Calculations on Zn2N (space group Pnnm) with r²SCAN (remark: without LO-TO splitting) yield a highest optical phonon frequency at Γ of 405 cm^-1.

With PBEsol, we obtain for beta-tungsten(VI) oxide (space group Pbcn) (uniaxial strain ∥ [100]: +1%, transverse dimensions constant) (remark: without LO-TO splitting) a highest optical phonon frequency at Γ of 1062 cm^-1.

Calculations on LaY3Sb2Se2 (space group Pm) (-1.5% biaxial strain in the (100) plane) with PBEsol (remark: without LO-TO splitting) yield a highest optical phonon frequency at Γ of 198 cm^-1.

With PBEsol, we obtain for Pb3ZnSeTe3 (space group Cm) (in the unit cell of Cd3ZnSeTe3) (remark: without LO-TO splitting) a highest optical phonon frequency at Γ of 232 cm^-1.

With HSE06, we obtain for Si7C (space group Amm2) (+1.12% shear, axes [100] and [001]) (remark: without LO-TO splitting) a highest optical phonon frequency at Γ of 651 cm^-1.

With PBEsol, we obtain for InGaAlN3 (space group P3m1) ((11-20) biaxial strain, ε = -2%) (remark: without LO-TO splitting) a highest optical phonon frequency at Γ of 772 cm^-1.

Calculations on YNiHgGe2 (space group I-4m2) ((001) biaxial strain, ε = +1.5%) with r²SCAN (remark: without LO-TO splitting) yield a highest optical phonon frequency at Γ of 272 cm^-1.

With HSE06, we obtain for La3AlO (space group Pm-3m) (+1.12% shear, axes [110] and [001]) (remark: without LO-TO splitting) a highest optical phonon frequency at Γ of 360 cm^-1.

Measurements on BiVO4 (C2/c) find a highest zone-centre phonon of 820 cm⁻¹ (powder, symmetric V-O stretching, Raman-active modes only, Raman spectroscopy). Calculations on tetragonal scheelite BVO (space group I41/a) with r²SCAN (remark: without LO-TO splitting) yield a highest optical phonon frequency at Γ of 825 cm^-1.

Measurements on MoO2 (monoclinic, P21/c) find a highest zone-centre phonon of 740 cm⁻¹ (film, Raman spectroscopy). Calculations on tetragonal molybdenum dioxide with HSE06 (remark: without LO-TO splitting) yield a highest optical phonon frequency at Γ of 588 cm^-1.

Calculations on Co4Ti3Ni (space group Im-3m) with PBEsol (remark: without LO-TO splitting) yield a highest optical phonon frequency at Γ of 320 cm^-1.

With SevenNet-0 (machine-learned potential), we obtain for ordered VMo0.75W0.25 (space group Fmmm) (remark: doubtful: it relaxed to a cell whose proportions differ from the given one's by over 8%; without LO-TO splitting) a highest optical phonon frequency at Γ of 237 cm^-1.